Simulation summary

compound	symmetry	case	theory	result	measured
cotunnite-type CaH2	Pnma, #62	-2.4% biaxial (010) strain at constant perpendicular cell length	GGA-PBE	mean distance to the nearest neighbour 2.254 Å; shortest distance from Ca to its first shell of neighbours 2.208 Å; longest distance from Ca to its first shell of neighbours 2.582 Å	-
β′-MgAg	-	P = 8 GPa	GGA-PBEsol	volume 16.2 Å³/atom	MgAg (Pm-3m) at ambient pressure: volume 18.00 Å³/atom (diffraction)
TaMoTe4	P-6m2, #187	-	rev-vdW-DF2	volume 26.1 Å³/atom	-
Mg3SeTe2	P-6m2, #187	-	r²SCAN	electron effective mass 0.39 m_e	-